According to DFT-HSE06, monoclinic In2SeS (P2/m) has a formation energy of -0.6 eV per atom.
At the AM05 level, Sn3Si4C3 (Cm) shows a formation energy of 0.4 eV per atom.
At the PET-OMat-S (machine-learned potential) level, orthorhombic Y2IrSi (Amm2) (under uniaxial strain of +2% in the [001] direction, other dimensions fixed) (remark: without LO-TO splitting) shows a highest zone-center phonon of 306 cm⁻¹.
According to PET-OMAD-S (machine-learned potential), B2 ScCu has a Poisson's ratio (Hill average) of 0.304, a longitudinal speed of sound in a polycrystal of 5.152 km/s, a transverse speed of sound in a polycrystal of 2.734 km/s and an elastic Debye temperature of 357.1 K.
According to PET-OMAD-S (machine-learned potential), monoclinic BaSnS2 (Pm) has a volume of 27 Å³ per atom. In experiments on BaSnS2 (P21/c), the volume is 28.57 Å³/atom (diffraction).
According to DFT-HSE06, tetragonal Hf2WPd (P4/mmm) has an elastic Debye temperature of 257.0 K.
According to PET-OMat-S (machine-learned potential), hexagonal Cd2HgS3 (P63mc) (remark: without LO-TO splitting) has a highest zone-center phonon of 277 cm⁻¹.
At the optB88-vdW level, orthorhombic CN (Pnnm) (uniaxial strain ∥ [010]: +0.5%) (remark: without LO-TO splitting) shows a highest zone-center phonon of 1302 cm⁻¹. When unstrained CN (Pbca) is measured, the highest zone-centre phonon is 2340 cm⁻¹ (20 K, Raman spectroscopy).
According to DFT-PBEsol, rhombohedral W2NiAl3 (R-3m) (under uniaxial strain of -4.5% in the [0001] direction, other dimensions fixed) has a density of states within about 0.2 eV of the Fermi level of 0.384 states/eV per atom, an energy relative to the unstrained cell of 44.79 meV/atom and a uniaxial stress, positive in tension of -24.84 GPa.
According to SCAN+rVV10, Li2CuAsS4 (I-42m) has a formation energy of -0.8 eV per atom.
According to DFT-HSE06, monoclinic In2Si2O7 (C2/m) (uniaxial strain ∥ [001]: +2%) (remark: without LO-TO splitting) has a highest zone-center phonon of 1148 cm⁻¹. Measurements on unstrained In2Si2O7 (C2/m) find a highest zone-centre phonon of 1175 cm⁻¹ (infrared spectroscopy).
At the DFT-r2SCAN level, tetragonal TaRh (P4/mmm) shows a lowest optical phonon at the zone centre (negative if imaginary) of 137.5 cm⁻¹.
According to N12-SX, trigonal Nb2Mo2Se5Te3 (P3m1) has a calculated band gap of 0.0 eV.
At the vdW-DF3-opt1 level, K2NaGaI4 (P2/m) shows a formation energy of -1.4 eV per atom.
At the DD-RSH-CAM+SOC level, triclinic Rb2ScInI2Br4 (P-1) shows a calculated band gap of 4.1 eV.
According to SOGGA, Cu3BiS4 (P-43m) has a Poisson's ratio (Hill average) of 0.418, a longitudinal speed of sound in a polycrystal of 4.227 km/s, a transverse speed of sound in a polycrystal of 1.590 km/s and an elastic Debye temperature of 199.7 K.
According to PBEsol+DMFT, tetragonal Mg2Hf2Ti (I4/mmm) has a largest lasting moment of a d shell in the paramagnet of 0.080 μB, a largest instantaneous moment of a d shell of 1.623 μB and a mass enhancement of the quasiparticles of 1.041.
According to r2SCAN+D4, tetragonal MgZnTe2 (P-4m2) (ε_biax = -1.5% in the (001) plane) has a calculated band gap of 2.3 eV.
At the optB86b-vdW level, monoclinic LaYSeS (Cm) shows a calculated band gap of 0.0 eV.
According to DFT-PBEsol, monoclinic Li2LaBiTe4 (P2/m) (constrained to the Li2YBiTe4 lattice) (remark: without LO-TO splitting) has a highest zone-center phonon of 244 cm⁻¹.
According to SOGGA, rhombohedral NbS2H (R3m) has a mean electronic relative permittivity of 10.27 and a long-wavelength refractive index (mean over directions) of 3.205.
At the DFT-PBEsol level, tetragonal Y2GeS (I-42d) shows a lowest optical phonon at the zone centre (negative if imaginary) of 11.42 cm⁻¹.
At the DFT-PBEsol level, tetragonal NaCd2GaO4 (I-42m) shows a formation energy of -1.5 eV per atom.
At the DFT-PBEsol level, LaSc3S4 (Pm-3m) shows a bulk modulus of 99 GPa.